Computed values

rhombohedral Co3Al4 (R-3m) by PBEsol+DMFT => long-time d-shell moment in the paramagnet (maximum over sites) 0.163 μB, max. d-shell μ_inst 1.338 μB, mass enhancement factor 1.344
2H-WTe2, yttrium incorporated on the tungsten sublattice (Y(W)), 1 in 8 by rVV10 (remark: doubtful) => cell spin magnetic moment 0.304 μB, highest spin magnetic moment among all atomic sites 0.059 μB
beta-ZnP2 (P21/c), Cu substituting for Zn (site 1 of 2), 1 in 8 by rMS-RPBEl => theoretical largest spacing between adjacent energy levels near the Fermi level 0.837 eV, theoretical HOMO-LUMO gap 0.000 eV; vs experimental value: undoped ZnP2 (P21/c): band gap 1.6 eV (a direct gap, at an unstated temperature, from exciton absorption spectra)
Hf2IrAl3 (R-3m), neutral Al-on-Hf antisite, 24-atom cell by r2SCAN meta-GGA => density of electronic states g(E) within roughly 0.4 eV on either side of the Fermi level 0.563 states/eV per atom
orthorhombic Ba3OsRu2Rh3P6 (F222) by HSE06 hybrid DFT => theoretical electronic band gap 0.00 eV
hexagonal YRh3Cu2 (P6/mmm), neutral copper on the rhodium site (Cu(Rh)), 36-atom cell by DFT (PBEsol) => density of electronic states g(E) within roughly 0.4 eV on either side of the Fermi level 0.870 states/eV per atom
cubic Fr2LiInCl6 (Fm-3m) by HSE06 hybrid DFT => theoretical largest spacing between adjacent energy levels near the Fermi level 4.291 eV, theoretical HOMO-LUMO gap 4.291 eV
tetragonal Ti4CoCu3 (I4mm), (100) surface plane, 8.6 Å film by HSE06 hybrid DFT => theoretical electronic band gap 0.00 eV
PbAl2TiO6 (C2/c), (001) surface, 11.1 Å film by r2SCAN+rVV10 => ionization potential (IP) 6.28 eV
tetragonal CoPd5As (P4/mmm), neutral palladium vacancy (V(Pd)) (12-fold site), 28-atom cell by PBEsol+DMFT => long-time d-shell moment in the paramagnet (maximum over sites) 1.944 μB, max. d-shell μ_inst 2.018 μB
monoclinic Y4C2Te (P21/m) by DFT-LDA => density of electronic states g(E) within roughly 0.4 eV on either side of the Fermi level 0.519 states/eV per atom
HfTiTe4 (Imma), Nb substituting for Hf, 1 in 4 by r2SCAN meta-GGA => ΔE_sub 1.70 eV
rhombohedral CdCl2 (R-3m), atomically thin sheet, 2 layers by r2SCAN meta-GGA => theoretical electronic band gap 4.46 eV; vs experimental value: bulk CdCl2 (R-3m): band gap 6.4 eV (single crystal, near-normal-incidence reflectance)
hexagonal SiO2 (P6322), hydrogen incorporated on the oxygen sublattice (H(O)) (site 1 of 2), 1 in 24 by DD-r2SCANH => theoretical HOMO-LUMO gap 5.241 eV, cell spin magnetic moment 1 μB, highest spin magnetic moment among all atomic sites 0.224 μB
cubic V3Ga2N (P4132) by PET-MAD-S 1.6 (machine-learned potential) => formation energy from the elements -0.70 eV per atom
Na2HfI6 (R-3) by PET-OMat-S+D3(BJ) (machine-learned potential) => formation energy from the elements -1.38 eV per atom